[r2SCAN+U] Sr₂V₀.₆₂₅Sn₀.₃₇₅O₄ (space group #139), random solid solution: V/N = 13.9 Å³ per atom
[r2SCAN+U+rVV10] NaMn₃Cl₈ (space group #12): V/N = 23.1 Å³ per atom
[r2SCAN+rVV10] Sn₀.₄₈₆Sr₀.₅₁₄Te (space group #225), random solid solution: V/N = 34.8 Å³ per atom
[r2SCAN] MAX-phase Mo₂GaC: V/N = 13.2 Å³ per atom
[r2SCAN] In₀.₆₅Sc₀.₃₅TaO₄ (space group #13), random solid solution: V/N = 11.9 Å³ per atom
[r2SCAN+rVV10] Ba(NH₃)₂Br₂ (space group #166): V/N = 14.2 Å³ per atom
[r2SCAN] TiO₁.₈₇₅Se₀.₁₂₅ (space group #61), random solid solution: V/N = 11.5 Å³ per atom
[r2SCAN] BiO₂ (space group #136): V/N = 15.3 Å³ per atom [experiment: BiO2 (P21/m): volume 23.80 Å³/atom (298 K, diffraction)]